Crystal; Space group; System; Method; Remark; Result; measured
wurtzite CuI; -; uniaxially strained by +0.8% along [0001]; WC; -; calculated smallest direct gap 1.140 eV; unstrained CuI (F-43m): band gap = 2.95 eV
NaLiMn2O4; P2, monoclinic; uniaxially strained by -3% along [001]; PBEsol; doubtful: the k-points may have missed a band edge, or a crossing of bands; mean electron mass 1.77 m_e; -
Li2NbOsN6; R-3, rhombohedral; -; PBE; -; density of states within about 0.2 eV of the Fermi level 0.576 states/eV per atom; -
InGa2P3; P3m1, trigonal; -; PBEsol; -; volume 21.8 Å³/atom; -
AlBN2; P-3m1, trigonal; -; LDA; -; calculated smallest direct gap 2.090 eV; -
CrTaTe4; P2/m, monoclinic; collinear AFM, moments changing sign from one (001) plane to the next; vdW-DF-cx; doubtful: it includes the strain energy of another functional's geometry; energy relative to the ferromagnetic start -2.45 meV per Cr atom; -
Zr2S2SeTe; Pm, monoclinic; at the lattice parameters of Mo2S2SeTe; PBE+D3(BJ); -; "mean distance to the nearest neighbour 2.563 Å; mean distance from the Zr site to its 6 nearest neighbours 2.638 Å"; -
CaF2-type CoSi2; -; -; PBE; -; "density of states within about 0.2 eV of the Fermi level 0.354 states/eV per atom; mean Fermi velocity 7.291 10⁵ m/s"; -
MnFePtPd; Cmmm; -; PBEsol; -; "mean distance to the nearest neighbour 2.603 Å; lattice constant a 7.645 Å; lattice constant b 10.58 Å; lattice constant c 2.726 Å; mean distance from the Pd site to its 12 nearest neighbours 2.723 Å"; -
WMoIrAg; Pmm2, orthorhombic; uniaxially strained by -1.6% along [100]; LDA; -; volume 14.8 Å³/atom; -
Pb2NbZrO6; P4/mmm; +2% biaxial strain in the (001) plane; PBE; -; calculated band gap 0.00 eV; -
Co4GeSi3; R3; +1.2% shear strain between [0001] and [11-20]; PET-OMat-S (machine-learned potential); -; "energy relative to the unstrained cell 0.474 meV/atom; shear stress 1.155 GPa"; -
Na2PtO2; Immm, orthorhombic; uniaxially strained by +0.5% along [001]; r²SCAN; -; "lowest optical phonon at the zone centre (negative if imaginary) 136.5 cm⁻¹; mean electronic relative permittivity 4.143; long-wavelength refractive index (mean over directions) 2.035"; -
HfS3; -; nanosheet, in-plane strain: +2.4%, biaxial; HSE06; -; calculated smallest direct gap 2.101 eV; -
Hf4VC5; R-3m; -; SevenNet-l3i5 (machine-learned potential); -; "elastic constant C44 180.8 GPa; Poisson's ratio (Hill average) 0.224; longitudinal speed of sound in a polycrystal 6.370 km/s; transverse speed of sound in a polycrystal 3.799 km/s; elastic Debye temperature 549.2 K"; -
Y2Ni3SbCl; R3m, rhombohedral; -; PBEsol; -; energy of formation -0.56 eV/atom; -
P4SeS5; Cm; at 1 GPa; TPSS; -; calculated band gap 0.00 eV; -
Ga2Te5; I4/m, tetragonal; -; HSE06; -; calculated smallest direct gap 1.352 eV; Ga2Te5 (I4/m): smallest direct gap = 1.36 eV (film, optical absorption corrected for scattering)
FePd; Pm-3m; -; PBEsol; not the ground state; energy of formation 0.11 eV/atom; -
Ge2SiN4; Fd-3m, cubic; -; PBEsol; -; volume 9.4 Å³/atom; -
Ca2TiZrO6; P4/mmm, tetragonal; under an applied pressure of 8 GPa; r²SCAN; -; change in volume -4.001 %; -
InCrO3; R3c, rhombohedral; -; r²SCAN; -; largest spin moment on one atom 2.891 μB; InCrO3 (Pnma): ordered moment = 2.5 μB (for Cr, at 1.5 K, by neutron diffraction, on a polycrystal)
ordered Ga0.5Al0.5N; P3m1, trigonal; +6.75% [11-20]/[1-100] shear strain; PBE0@PBE; -; calculated smallest direct gap 4.781 eV; -
GeBi2Sb2Te7; P-3m1; -; LDA; -; volume 31.1 Å³/atom; -
Ti6SnSb; P-6m2; at 7.5 GPa; r²SCAN; -; volume 16.8 Å³/atom; -
cubic double perovskite Sr2NiWO6; -; -; r²SCAN; -; energy of formation -2.65 eV/atom; -
GeSn5N8; F-43m; -3% uniaxial strain along [001]; HSE06@PBE; -; calculated smallest direct gap 1.492 eV; -
Al6AsSb5; P3m1, trigonal; -; LDA; -; hole mass (harmonic mean over directions) 0.186 m_e; -
Ruddlesden-Popper Sr2TiO4; -; biaxial ε∥ = -2%, (110) plane; PBE; -; "lattice constant a 3.912 Å; lattice constant c 12.43 Å; density 5.016 g/cm³; mean distance to the nearest neighbour 2.098 Å; shortest distance from Ti to its first shell of neighbours 1.956 Å; longest distance from Ti to its first shell of neighbours 1.980 Å"; "unstrained Sr2TiO4 (I4/mmm): density = 4.7 g/cm³; unstrained Sr2TiO4 (tetragonal layered perovskite, I4/mmm): a = 3.886, c = 12.592 Å (reference powder diffraction card, X-ray diffraction)"
Mg3AsH3; Pm-3m, cubic; -; PBEsol; -; volume 16.8 Å³/atom; -
L10 NiZn; P4/mmm, tetragonal; uniaxially strained by -0.5% along [110]; WC; -; "density of states within about 0.2 eV of the Fermi level 0.301 states/eV per atom; energy relative to the unstrained cell 0.141 meV/atom; uniaxial stress, positive in tension -0.641 GPa"; -
CoTe; P63/mmc, hexagonal; -; CHGNet 0.3.0 (machine-learned potential); -; volume 17.5 Å³/atom; -